Formula & Symmetry & Case & observed & Theory & Remark & net magnetic moment μ [Bohr magnetons per atom] \\
\hline
NiC2N2SeS & Cm & spins 120° spiral & - & rev-vdW-DF2 & - & 0.0 \\
Fe2Ru9Zn & P4/mmm & - & - & rMS-RPBEl & - & 0.2 \\
MnO$_4$Rb$_3$ & I$\bar{4}$2m & P = 0.5 GPa & - & mBEEF & - & 0.2 \\
OSmSn & P4/nmm & in the LuSnO lattice & - & PBEsol+SOC & - & 1.7 \\
Hf$_2$S$_5$SeV & Cm & P = 2 GPa & - & DFT-PBEsol & - & 0.1 \\
Ba$_2$NiPdSb$_2$ & P$\bar{6}$m2 & - & - & hybrid DFT (HSE06) & - & 0.1 \\
Co$_3$Fe$_5$NiPt & P4mm & - & - & DFT (LDA) & - & 1.9 \\
CaCoP$_2$Rh & I$\bar{4}$m2 & P = 16 GPa & - & DFT-PBEsol & - & 0.0 \\
Co$_4$W & I4/m & - & - & DFT (r2SCAN) & - & 1.1 \\
Fe$_3$Mn & P2/m & - & - & PBEsol+SOC & - & 1.8 \\
FeGe$_2$Mg$_6$ & P$\bar{6}$2m & -4.5% (11$\bar{2}$0) biaxial strain & - & HSE03 & - & 0.3 \\
Ni$_3$PdPt$_2$ & P2/m & in the Co$_2$PdNi$_3$ lattice & - & DFT-PBEsol & doubtful & 0.3 \\
Ba3Cr2O8 & R-3m & +2.25% biaxial strain in the (10-10) plane & - & hybrid DFT (HSE06) & - & 0.2 \\
Br$_3$CsMn & P6$_3$/mmc & - & - & vdW-DF-C09 & not the ground state & 1.0 \\
MgNi$_2$O$_5$ & Cmcm & FM ordering & - & GAM & - & 0.4 \\
NbCo2 & P63/mmc & -4.5% biaxial strain in the (10-10) plane & - & hybrid DFT (HSE06) & doubtful: the cell isn't fully relaxed & 1.5 \\
MnCrAl6 & P4/mmm & - & - & optB88-vdW+SOC & - & 0.4 \\
fct CoPt & - & parallel spins & CoPt (P4/mmm): net moment 1.2 μB/atom & PBEsol+SOC & - & 1.1 \\
BFe & Cmcm & - & BFe (Pnma): saturation moment per atom 0.56 μB (extrapolated to 0 K) & r²SCAN-L & - & 0.7 \\
Mo4MnGaSe8 & F-43m & -1% biaxial strain in the (111) plane & - & DFT (r2SCAN) & - & 0.3 \\
CoFe$_2$Mn$_3$Ni$_2$ & R3m & in the Fe$_2$CoPd$_3$Ni$_2$ lattice & - & DFT (r2SCAN) & - & 2.5 \\
Ta2VO6 & P42/mnm & +2% biaxial strain in the (100) plane, other dimensions held & - & DFT-PBEsol & not the ground state & 0.3 \\
C$_8$H$_{28}$F$_6$N$_2$O$_4$V$_2$ & P$\bar{1}$ & P = 2 GPa & - & optB88-vdW & doubtful: it relaxed to a cell whose proportions differ from the given one's by over 8% & 0.0 \\
MgV2ZrO6 & R3 & spins alternating (10-10) planes & - & HSE12 & - & 0.0 \\
ErOF & Cmme & - & - & DFT (r2SCAN) & - & 0.0 \\
CrPd$_8$ & I4/mmm & FM ordering & - & PBEsol+SOC & - & 0.2 \\
Cr$_3$Se$_4$ & P$\bar{1}$ & +3% (001) biaxial strain & - & TM & - & 0.0 \\
NiO$_3$Ti & R32 & ordered R32 structure with 88% unlike-atom pairs & NiO3Ti (R-3): saturation moment per atom 0.446 μB (in a saturating field, 1.5 K, pulsed-field magnetisation) & vdW-DF2 & not the ground state & 0.4 \\
CoCrPPt$_4$ & P4/mmm & - & - & DFT-PBEsol & doubtful & 0.3 \\
O$_2$Pu$_2$S & P$\bar{3}$m1 & +1.6% [0001] uniaxial strain & - & hybrid DFT (HSE06) & - & 2.0 \\
Ir4CoAl5 & P4/mmm & - & - & DFT-PBEsol & - & 0.0 \\
B$_{12}$Pu & Fm$\bar{3}$m & +1% [001] uniaxial strain & - & DFT (LDA) & - & 0.3 \\